DFT results

| crystal | symmetry | system | lab value | theory | remark | result |
|---|---|---|---|---|---|---|
| Al2PAs | P3m1 | +2.4% biaxial strain in the (0001) plane, other dimensions held | - | DFT (PBEsol) | - | strain energy E_s 14.28 meV atom⁻¹; average in-plane stress (σ_xx + σ_yy)/2 (tensile > 0) 4.223 GPa |
| WSnO4 | Pnna | +1.5% biaxial strain in the (001) plane, other dimensions held | - | hybrid DFT (HSE06) | - | strain energy E_s 3.360 meV atom⁻¹; average in-plane stress (σ_xx + σ_yy)/2 (tensile > 0) 2.570 GPa |
| Ag2Cd2Ca | #139 | same cell size and shape as CaAu2Ag2 | - | WC | - | calculated bandgap 0.00 eV |
| K4Na2PBi | #187 | - | - | PET-OMat-S (machine-learned potential) | - | heat of formation -0.31 eV atom⁻¹ |
| CuNaC2 | #123 | [100] axis strained uniaxially by -0.5% | - | r²SCAN+D4 | doubtful | low-frequency dielectric constant 6.4 |
| PtPdSr2Ge6 | #38 | - | - | DFT (r2SCAN) | - | bulk elastic modulus 84 GPa |
| Zr2InN | P63/mmc | +1.5% uniaxial strain along [0001] | - | DFT (r2SCAN) | - | lowest Γ-point phonon frequency excluding acoustic modes (imaginary reported as negative) 63.37 1/cm |
| PbK2SeSO8 | #160 | - | - | DFT (r2SCAN) | doubtful | effective mass of electrons 0.95 m₀ |
| GaIn3Sc4Sr4 | #107 | [110] axis strained uniaxially by +1% | - | DFT (PBEsol) | - | average lateral strain -0.265 % |
| potassium hexafluorobismuthate (KBiF6) | #149 | - | - | hybrid DFT (HSE06) | - | calculated smallest direct gap 5.864 eV |
| Ge2BiGaTe5 | #8 | same cell size and shape as Ge2BiSbTe5 | - | SG4 | - | calculated bandgap 0.00 eV |
| Al2CuV | #123 | - | - | PET-OMAD-S (machine-learned potential) | without LO-TO splitting | maximum zone-center phonon frequency (no LO-TO splitting) 375 1/cm |
| perovskite KTO | - | [110] axis strained uniaxially by +1% | unstrained KTaO3 (Pm-3m): volume = 12.69 Å³/atom (298 K, diffraction) | DFT (PBEsol) | - | volume per atom 12.8 Å3/atom |
| LuOH | #166 | - | - | DFT (r2SCAN) | - | lowest Γ-point phonon frequency excluding acoustic modes (imaginary reported as negative) 95.77 1/cm; direction-averaged optical dielectric constant 4.573; directionally averaged long-wavelength refractive index 2.138; linear birefringence (e-ray index minus o-ray index) -0.068 |
| BaAu3In | I4mm | - | - | PET-MAD-S 1.6 (machine-learned potential) | - | volume per atom 25.4 Å3/atom |
| Zn2Au2CaSr | #164 | - | - | DFT (r2SCAN) | - | DOS within ~0.2 eV of E_F 0.554 states/eV per atom; Drude plasma energy ħω_p averaged over directions 5.391 eV; intraband plasma frequency ω_p (E ∥ ab) 6.269 eV; ħω_p,c 2.933 eV; orientationally averaged ρλ figure of merit 13.47 10⁻¹⁶ Ω m²; bulk resistivity × MFP, basal plane 10.18 10⁻¹⁶ Ω m² |
| Al4InN2P3 | #160 | - | - | hybrid DFT (HSE06) | - | heat of formation -0.56 eV atom⁻¹ |
| Ga2In5Sb7 | #119 | - | - | DFT (r2SCAN) | - | volume per atom 33.4 Å3/atom |
| nickel monosilicide (NiSi) | #71 | - | NiSi (Pnma): volume = 12.15 Å³/atom (diffraction) | DFT (LDA) | - | volume per atom 11.9 Å3/atom |
| bismuth phosphate (BiPO4) | #63 | - | BiPO4 (P21/c): optical gap = 3.8 eV (from a Tauc plot for an indirect gap, at an unstated temperature, by diffuse reflectance, on a powder) | hybrid DFT (HSE06) | - | calculated bandgap 5.22 eV |
| CdZn3Se3Te | Pmm2 | - | - | PET-OMAD-S (machine-learned potential) | - | lowest Γ-point phonon frequency excluding acoustic modes (imaginary reported as negative) 45.38 1/cm |
| Ag3Rb2FrAs2 | #166 | - | - | DFT (PBEsol) | - | effective mass of electrons 0.26 m₀ |
| Al2InAs2Sb | #6 | - | - | DFT (PBEsol) | without LO-TO splitting | maximum zone-center phonon frequency (no LO-TO splitting) 348 1/cm |
| Al4AsSb3 | #25 | - | - | DFT (PBEsol) | - | S-wave velocity of the polycrystalline material 2.740 km/s; Debye temperature from elastic wave velocities 300.9 K |